formula, space group, case, theory, remark, volume per atom [Å^3/atom], lab value
SrZnO2, R-3m, -, vdW-DF, -, 19.9, SrZnO2 (Pnma): volume = 13.90 Å³/atom (diffraction)
La2SeO5, Aem2, -, SevenNet-l3i5+D3(BJ) (machine-learned potential), -, 16.6, -
NbTi2SiC4, P3m1, -, r2SCAN, -, 12.6, -
barium orthostannate, P2_1/m, 4 GPa, r2SCAN, -, 18.5, Ba2SnO4 (I4/mmm) at ambient pressure: volume = 16.17 Å³/atom (diffraction)
Sn3S2Se4, P3m1, +0.5% [0001] uniaxial strain, r2SCAN+D3(BJ), -, 25.3, -
Ba2OsH6, Fm-3m, -, r2SCAN, -, 14.5, -
ordered SnS0.25Se0.75, Pmmm, -, PBEsol, -, 25.6, -
MgZrAuZn, F-43m, -, MS-PBEl, -, 18.1, -
CeHI2, P6_3/mmc, -, rVV10, -, 29.1, -
AsH, Ama2, -, rev-vdW-DF2, doubtful: it relaxed to a cell whose proportions differ from the given one's by over 8%, 16.4, -
Sn3SeS5, R3, -2.25% [11-20] uniaxial strain, LDA, -, 21.8, -
MgZnCd2S2Se2, Pm, -, r2SCAN, -, 24.8, -